Computed values

* Cd2SeS (P-4m2, tetragonal): HSE06@PBE theoretical band gap 1.51 eV
* Nb2WCrN4 (Amm2, orthorhombic): GGA-PBE theoretical band gap 0.00 eV
* NaLiS2 (P63/mmc, hexagonal): r2SCAN meta-GGA theoretical band gap 1.29 eV
* TlBiCr2O6 (Pmm2, orthorhombic): HSE06 hybrid DFT theoretical band gap 0.00 eV
* chalcopyrite cadmium germanium phosphide (I-42d, tetragonal): DFT-LDA theoretical band gap 0.92 eV [expt.: band gap = 1.8 eV]
* Ba2ZrPbO6 (I4/m, tetragonal): HSE06 hybrid DFT theoretical band gap 3.70 eV
* ZrPtS4 (P2/m, monoclinic): PBE0@PBE theoretical band gap 1.83 eV
* Ag2PbGeO4 (P-3m1, trigonal): PBE+D3(BJ) theoretical band gap 0.00 eV
* GeSnSe2 (Pma2, orthorhombic): HSE06@PBE theoretical band gap 0.71 eV
* LaBiAl2O6 (I-42m, tetragonal): HSE06 hybrid DFT theoretical band gap 3.73 eV
* MgGa3 (Pm-3m), on the lattice of LuGa3: GGA-PBEsol theoretical band gap 0.00 eV
* HfGeSi2O8 (P2, monoclinic): HSE06@PBE theoretical band gap 5.60 eV
* TiOS (Cmmm, orthorhombic): r2SCAN meta-GGA theoretical band gap 0.00 eV
* In2GaSb3 (P3m1, trigonal), (0001) biaxial strain, ε∥ = +3%, ε⊥ = 0: DFT-LDA theoretical band gap 0.00 eV
* AlP (P63/mmc): r2SCAN meta-GGA theoretical band gap 0.90 eV [expt.: AlP (F-43m): band gap = 2.45 eV (300 K, indirect absorption edge)]
* WReO6 (P4/mmm, tetragonal), (001) biaxial strain, ε∥ = +1.5%, ε⊥ = 0: GGA-PBE theoretical band gap 0.00 eV
* CrFeB8 (P2/m, monoclinic), +1.2% equibiaxial strain in (001): DFT-LDA theoretical band gap 0.00 eV
* In2Al2As2SbP (Pm, monoclinic), -2% equibiaxial strain in (100): GGA-PBE theoretical band gap 0.28 eV
* Ge2VSbTe5 (P3m1, trigonal), +1% strain applied along the [11-20] axis: DFT-LDA theoretical band gap 0.00 eV
* NaSnN (P63mc), -1% uniaxial strain along [0001]: revPBE theoretical band gap 0.91 eV
* GeSi3O8 (Pmmm, orthorhombic), +1.6% equibiaxial strain in (001): HSE06@PBE theoretical band gap 5.54 eV
* Li2TaNbO6 (R3, rhombohedral): HSE06@PBE theoretical band gap 5.44 eV
* NbSiC2 (P3m1, trigonal): WC theoretical band gap 0.00 eV
* magnesium germanium nitride (MgGeN2) (P3m1, trigonal), uniaxially strained by +3% along [0001], zero transverse strain: r2SCAN meta-GGA theoretical band gap 0.52 eV [expt.: MgGeN2 (Pna21): band gap = 4.28 eV (film, optical transmittance)]